crystal, symmetry, system, functional, remark, mean atomic volume [Å^3/atom], measured
rock salt PbTe, -, -, DFT (LDA), -, 32.5, "volume = 33.61 Å³/atom (298 K, diffraction)"
Cu6TaNbTe8, P-42m, "biaxial ε_∥ = -1.6%, (110) plane", DFT-PBEsol, -, 24.6, -
ScZn2Te3F, P-6m2, -, DFT-PBEsol, -, 20.6, -
VTaCSi, R3m, -, PET-MAD-S 1.6 (machine-learned potential), -, 12.6, -
CoNiSn, P3m1, -, PET-OMat-S (machine-learned potential), -, 13.8, CoNiSn (P63/mmc): volume = 12.76 Å³/atom (diffraction)
InGaAl2P4, P1, -, DFT (LDA), -, 21.1, -
Cd4SeTe3, P3m1, "biaxial ε_∥ = +2%, (0001) plane", bond-order (force field), -, 33.1, -
La2PbHfO6, R-3, -1.5% biaxial strain in the (0001) plane, DFT-PBE, -, 16.2, -
Bi3Te2S, P-3m1, "biaxial ε_∥ = -0.8%, (0001) plane", PBE+D3(BJ), -, 31.0, -
CdHgBeTe3, P3m1, +0.75% uniaxial strain along [1-100], MACE-MPA-0 (machine-learned potential), -, 32.1, -
Au2CuIn, P3m1, -, DFT-PBEsol, -, 17.0, -
InGa3O6, Cm, at 3 GPa, GFN1-xTB (tight binding), -, 12.1, -
KFeTe2, C2/c, -1.5% biaxial strain in the (010) plane, DFT-PBE, -, 33.2, -
Mo3CrN4, P-6m2, +1.6% biaxial strain in the (0001) plane, SevenNet-0 (machine-learned potential), -, 10.2, -
Bi6TeSe5, P3m1, "biaxial ε_∥ = +1%, (0001) plane", PET-OMat-S+D3(BJ) (machine-learned potential), -, 30.1, -
PbSnO2Se, I4mm, -, PBE+D3(BJ), -, 18.1, -
Hg3STe2, P3m1, +1.5% [0001] uniaxial strain, PBE+D3, -, 32.5, -
TaSbO5, Pmma, -, vdW-DF-cx, -, 14.2, -
WRuAgAl, F-43m, -, DFT-PBE, -, 15.5, -
TaNi3GeSi3, Pm, -, PET-OMat-S (machine-learned potential), -, 13.6, -
L12 FePt3, Pm-3m, -, SevenNet-0 (machine-learned potential), not the ground state, 14.6, volume = 14.42 Å³/atom (diffraction)
rock salt GaN, -, -, DFT-r2SCAN, -, 9.4, GaN (P63mc): volume = 11.52 Å³/atom (diffraction)
ReSSe, P6_3mc, under an applied pressure of 2 GPa, rev-vdW-DF2, -, 17.8, -
ZrTiSiGe, Pmmm, -, DFT-PBEsol, -, 16.5, -
Zr3Ni3Sb4, I-43d, -, DFT-PBE, -, 19.0, "volume = 18.60 Å³/atom (295 K, diffraction)"
C40 VSi2, -, "biaxial ε_∥ = -1.5%, (10-10) plane", DFT-PBE, -, 12.5, unstrained VSi2 (P6422): volume = 12.82 Å³/atom (diffraction)
Li3CrF6, P-4n2, -, PBE+U, -, 10.4, -
Ag2NiSiO4, Pc, -, PBE+U, -, 13.3, -
Co2NiGe6, P-3m1, -, DFT (LDA), -, 14.3, -
Mg2CdZn2O5, R3m, "biaxial ε_∥ = +0.75%, (10-10) plane", DFT (LDA), -, 12.5, -
SnGeSeTe, R3m, "biaxial ε_∥ = +0.5%, (11-20) plane", PET-OMat-S (machine-learned potential), -, 28.7, -
InB2Sb3, Fmm2, -, rVV10, -, 26.8, -